Task: estimate the PBEsol result for BaSr₂CaTe₄ (P2/m).
Answer: unit cell dimension a 8.124 Å, unit-cell edge length b 4.693 Å, lattice constant c 8.127 Å, calculated density 4.905 g/cm3, mean nearest-neighbour (NN) spacing 3.288 Å and ∠(a, c) of the conventional cell 109.5 deg

Task: estimate the r2SCAN result for Ta₃Ag (Pm-3n).
Answer: calculated density 15.25 g/cm3, mean nearest-neighbour (NN) spacing 2.684 Å, unit cell dimension a 5.214 Å and ⟨dNN⟩ (Ag site, 12-fold coordination) 2.915 Å

Task: estimate the r2SCAN result for Ba₂IrCuO₆ (Fm-3m).
Answer: average DOS within approximately ±0.2 eV of the Fermi level 1.290 states/eV per atom

Q: What does HSEsol give for Fe₂TlTe₃ (Cmcm) (parallel spin configuration)?
A: The computed Eg is 0.00 eV.

Q: What does PET-OMat-S (machine-learned potential) give for Sr₂CaMgCl₈ (Pmmm)?
A: The energy relative to the Immm ordering is 9.772 meV per atom.

Q: What does HSE06+D3(BJ) give for Hf3TiSe8 (R-3m)?
A: The computed smallest direct gap is 0.700 eV.

Q: What does HSE06 give for In₂B₂NAs₃ (Amm2) (under 6 GPa pressure) (remark: doubtful)?
A: The average DOS within approximately ±0.2 eV of the Fermi level is 0.254 states/eV per atom.

Q: What does PBEsol give for Cr7Ir (P4/mmm) (on the lattice of Co7Ir)?
A: The mean nearest-neighbour (NN) spacing is 2.422 Å and the avg. 1NN shell distance (Cr site) is 2.529 Å.

Q: What does PBEsol give for CdHfO3 (R-3) (on the lattice of CaHfO3)?
A: The computed Eg is 2.83 eV.

Task: estimate the vdW-DF result for AlBiS (Cmc2₁) ((001) biaxial strain, ε = -1%).
Answer: average DOS within approximately ±0.2 eV of the Fermi level 0.141 states/eV per atom and half-trace of the in-plane stress tensor (compression negative) -0.807 GPa

Experimentally, C18H16S2 (P21/c) has a volume of 10.58 Å³/atom (300 K, diffraction).
Q: What does r²SCAN+D3(BJ) give for C₁₈H₁₆S₂ (P2₁/c)?
A: The atomic volume is 9.8 Å^3/atom.

Task: estimate the HSE06 result for Sr₂NiO₃I (P4/nmm).
Answer: enthalpy of formation -2.00 eV atom⁻¹